HSE06 run on Mo2SeTe3 (space group P3m1, No. 156) finished: calculated largest eigenvalue gap in the neighborhood of the Fermi level = 1.032 eV, calculated energy of the lowest unoccupied state relative to the highest occupied state = 1.032 eV
B3LYP run on bismuth scandate (space group R3c, No. 161), scandium-site manganese (Mn(Sc)), 1 out of 6 finished: calculated largest eigenvalue gap in the neighborhood of the Fermi level = 3.433 eV, calculated energy of the lowest unoccupied state relative to the highest occupied state = 3.433 eV, total spin moment m_s of the cell = 4 Bohr magnetons, maximum atom-resolved spin moment = 3.692 Bohr magnetons
HSE06 run on BiSbSeTe2, neutral vacancy on the bismuth sublattice (V(Bi)) (next to 4 Se and 2 Te) in a sheet, supercell size: 20 atoms finished: calculated largest eigenvalue gap in the neighborhood of the Fermi level = 1.019 eV, calculated energy of the lowest unoccupied state relative to the highest occupied state = 0.000 eV
WC run on Ag2AlGaTe4 (space group I-4, No. 82) finished: calculated largest eigenvalue gap in the neighborhood of the Fermi level = 0.605 eV, calculated energy of the lowest unoccupied state relative to the highest occupied state = 0.605 eV
HSEsol run on AlGa5N6 (space group Cm, No. 8), neutral vacancy on the gallium sublattice (V(Ga)) (site 4 of 5), supercell size: 24 atoms finished: calculated largest eigenvalue gap in the neighborhood of the Fermi level = 0.536 eV, calculated energy of the lowest unoccupied state relative to the highest occupied state = 0.506 eV, total spin moment m_s of the cell = 3 Bohr magnetons, maximum atom-resolved spin moment = 0.567 Bohr magnetons
HSE06@PBE run on willemite-II Si3N4 (space group I-43d), Hf substituting for Si, 1 in 12 finished: calculated largest eigenvalue gap in the neighborhood of the Fermi level = 4.963 eV, calculated energy of the lowest unoccupied state relative to the highest occupied state = 4.963 eV; vs experimental value: undoped Si3N4 (c (cubic), Fd-3m): band gap 4.8 eV
r2SCANh run on Li2Na2SeTe (space group R3m, No. 160) finished: calculated largest eigenvalue gap in the neighborhood of the Fermi level = 3.279 eV, calculated energy of the lowest unoccupied state relative to the highest occupied state = 3.279 eV
PBE run on AlGa2P3 (space group I-4m2, No. 119), gallium-site magnesium (Mg(Ga)), x_Mg = 10% finished: calculated largest eigenvalue gap in the neighborhood of the Fermi level = 1.650 eV, calculated energy of the lowest unoccupied state relative to the highest occupied state = 0.000 eV
HSE06@PBE run on cubic BaCl2 (space group Fm-3m), Ca substituting for Ba, 1 in 8 finished: calculated largest eigenvalue gap in the neighborhood of the Fermi level = 6.394 eV, calculated energy of the lowest unoccupied state relative to the highest occupied state = 6.394 eV
HSE06@PBE run on CaGa4O7 (space group C2/c, No. 15) finished: calculated largest eigenvalue gap in the neighborhood of the Fermi level = 4.179 eV, calculated energy of the lowest unoccupied state relative to the highest occupied state = 4.179 eV
PBE run on MoO6W (space group P4mm, No. 99) (remark: doubtful: the k-points may have missed a band edge, or a crossing of bands) finished: calculated largest eigenvalue gap in the neighborhood of the Fermi level = 0.273 eV
rSCAN run on Al2GaN3 (space group P3m1, No. 156), neutral gallium-on-aluminum antisite (Ga(Al)) (site 1 of 2), supercell size: 24 atoms finished: calculated largest eigenvalue gap in the neighborhood of the Fermi level = 3.575 eV, calculated energy of the lowest unoccupied state relative to the highest occupied state = 3.575 eV; vs experimental value: Al2GaN3 (alloy, P63mc): band gap 4.87 eV (film, optical transmittance and reflectance)
HSE06 run on GeMg2O6Sn (space group R3, No. 146), neutral vacancy on the oxygen sublattice (V(O)) (site 2 of 2), supercell size: 40 atoms finished: calculated largest eigenvalue gap in the neighborhood of the Fermi level = 3.251 eV, calculated energy of the lowest unoccupied state relative to the highest occupied state = 3.251 eV
HSE03 run on C2SiTi (space group P63mc, No. 186), neutral silicon-on-carbon antisite (Si(C)) (next to 3 Si and 1 Ti), supercell size: 32 atoms finished: calculated largest eigenvalue gap in the neighborhood of the Fermi level = 0.612 eV, calculated energy of the lowest unoccupied state relative to the highest occupied state = 0.612 eV
LDA run on yttrium orthoaluminate (space group R3, No. 146), oxygen-site phosphorus (P(O)) (next to 2 Al), x_P = 8.33% finished: calculated largest eigenvalue gap in the neighborhood of the Fermi level = 2.452 eV, calculated energy of the lowest unoccupied state relative to the highest occupied state = 0.146 eV
r²SCAN run on Ge5N8Si (space group Pm, No. 6), neutral vacancy on the nitrogen sublattice (V(N)) (site 2 of 8), supercell size: 28 atoms finished: calculated largest eigenvalue gap in the neighborhood of the Fermi level = 1.725 eV, calculated energy of the lowest unoccupied state relative to the highest occupied state = 0.000 eV
revPBE run on HfS2Se2Sn (space group Pm, No. 6) finished: calculated largest eigenvalue gap in the neighborhood of the Fermi level = 0.203 eV, calculated energy of the lowest unoccupied state relative to the highest occupied state = 0.000 eV
PBEsol run on Cd3HgSTe3 (space group P3m1, No. 156), neutral vacancy on the cadmium sublattice (V(Cd)) (next to 3 S and 1 Te), supercell size: 32 atoms finished: calculated largest eigenvalue gap in the neighborhood of the Fermi level = 0.373 eV, calculated energy of the lowest unoccupied state relative to the highest occupied state = 0.000 eV
PBE+D3(BJ) run on chalcopyrite ZnSnP2 (space group I-42d) finished: calculated largest eigenvalue gap in the neighborhood of the Fermi level = 1.046 eV, calculated energy of the lowest unoccupied state relative to the highest occupied state = 1.046 eV; vs experimental value: band gap 1.66 eV (298 K, direct)
HSE06+D3(BJ) run on Ge3O8Si (space group R-3, No. 148) finished: calculated largest eigenvalue gap in the neighborhood of the Fermi level = 3.582 eV, calculated energy of the lowest unoccupied state relative to the highest occupied state = 3.582 eV
LDA run on 2H-GeSi, silicon-site antimony (Sb(Si)), 1 out of 18 finished: calculated largest eigenvalue gap in the neighborhood of the Fermi level = 0.237 eV, calculated energy of the lowest unoccupied state relative to the highest occupied state = 0.000 eV; vs experimental value: Si0.5Ge0.5 (alloy, amorphous): optical gap 1.45 eV (film, hydrogenated a-Si,Ge:H, about 50 at.% Ge, glow discharge, Tauc plot)
HSE06@PBE run on AlGaIn2O6 (space group P-6m2, No. 187), neutral vacancy on the oxygen sublattice (V(O)) (next to 3 Ga), supercell size: 30 atoms finished: calculated largest eigenvalue gap in the neighborhood of the Fermi level = 2.524 eV, calculated energy of the lowest unoccupied state relative to the highest occupied state = 2.524 eV
HSE06 run on CsGa2RbS4 (space group C2, No. 5), neutral rubidium-on-cesium antisite (Rb(Cs)), supercell size: 32 atoms finished: calculated largest eigenvalue gap in the neighborhood of the Fermi level = 4.014 eV, calculated energy of the lowest unoccupied state relative to the highest occupied state = 4.014 eV
PBE0@PBE run on w-BN (space group P63mc), neutral B interstitial, 48-atom cell (remark: doubtful) finished: calculated largest eigenvalue gap in the neighborhood of the Fermi level = 2.505 eV; vs experimental value: undoped BN (hexagonal, P63/mmc): band gap 6.4 eV (approximate)